Simulation summary

We ran LDA on HfW (space group Pm-3m, cubic) ((110) in-plane biaxial strain of +2.4%) and found that its lowest optical phonon at the zone centre (negative if imaginary) is 147.3 cm⁻¹.
We ran GFN1-xTB (tight binding) on SnPb3Se4 (space group Cmmm, orthorhombic) ((001) in-plane biaxial strain of +1.5%, no out-of-plane cell relaxation) and found that its energy relative to the unstrained cell is 7.716 meV/atom and its mean in-plane stress, positive in tension is 3.196 GPa.
When CdZn7S8 (space group P3m1, trigonal) (sheared by +3.6% between the [0001] and [1-100] axes) is calculated with PET-OMAD-S+D3(BJ) (machine-learned potential), the energy relative to the unstrained cell is 1.994 meV/atom and the shear stress is 0.924 GPa.
We ran r²SCAN on Mn7CoO12 (space group R-3, rhombohedral) and found that its net magnetic moment is 1.47 μB per atom.
When carbon (C) (space group Fmmm, orthorhombic) (sheared by +1.5% between the [010] and [001] axes) is calculated with rVV10, the mean distance to the nearest neighbour is 1.426 Å, the shortest distance from C to its first shell of neighbours is 1.426 Å and the longest distance from C to its first shell of neighbours is 1.426 Å.
When HfZr2TiO8 (space group Cmm2, orthorhombic) ((001) in-plane biaxial strain of -4.5%) is calculated with r²SCAN (remark: doubtful), the mean electron effective mass is 1.60 electron masses.
We ran GGA-PBEsol on rocksalt calcium monotelluride (space group Fm-3m, cubic) and found that its density is 4.456 g/cm³, its mean distance to the nearest neighbour is 3.150 Å, its lattice constant a is 6.299 Å and its mean distance from the Te site to its 6 nearest neighbours is 3.150 Å. Experiment gives it a density of 4.33 g/cm³ (B1) and a = 6.34 Å (rock-salt, 298 K).
We ran LDA on a free-standing 2D crystal of stannic selenide (SnSe2) (in-plane ε_xx = ε_yy = -1.2%) and found that its lowest optical phonon at the zone centre (negative if imaginary) is 112.6 cm⁻¹.
We ran GGA-PBEsol on BaSe3 (space group P-421m) (+0.75% biaxial strain in the (001) plane) and found that its computed band gap is 0.93 eV. In the lab, unstrained BaSe3 (P-421m) shows a band gap of 1.6 eV (powder, optical absorption edge).
When NaLaHf2O6 (space group P4/mmm, tetragonal) is calculated with MACE-MPA-0 (machine-learned potential), the shear modulus (Hill average) is 79.46 GPa, the Young's modulus (Hill average) is 206.8 GPa, the elastic constant C11 is 318.4 GPa, the elastic constant C12 is 79.98 GPa, the elastic constant C13 is 108.8 GPa and the elastic constant C33 is 331.4 GPa.
We ran LAK on 2H-InCuO2 (space group P63/mmc, hexagonal) (at 3 GPa) (remark: doubtful) and found that its hole mass (harmonic mean over directions) is 2.992 m_e.
We ran r²SCAN on LiIrAl2 (space group Fm-3m, cubic) (remark: without LO-TO splitting) and found that its highest zone-center phonon frequency is 455 cm⁻¹.
When Mg3SnS2Te2 (space group P4/mmm) is calculated with r²SCAN, the density is 4.371 g/cm³, the mean distance to the nearest neighbour is 2.753 Å, the lattice constant a is 4.057 Å, the lattice constant c is 11.80 Å and the mean distance from the Mg site to its 6 nearest neighbours is 2.882 Å.
We ran GGA-PBEsol on Mg4STe3 (space group P-4m2, tetragonal) ((001) in-plane biaxial strain of -0.75%) and found that its volume is 30.1 Å³ per atom.
We ran PET-MAD-S 1.6 (machine-learned potential) on Mg2TlCd (space group F-43m) and found that its volume is 23.5 Å³ per atom.
When TaNbN (space group P4/nmm, tetragonal) (-1.6% [110] uniaxial strain) is calculated with GGA-PBE, the computed band gap is 0.00 eV.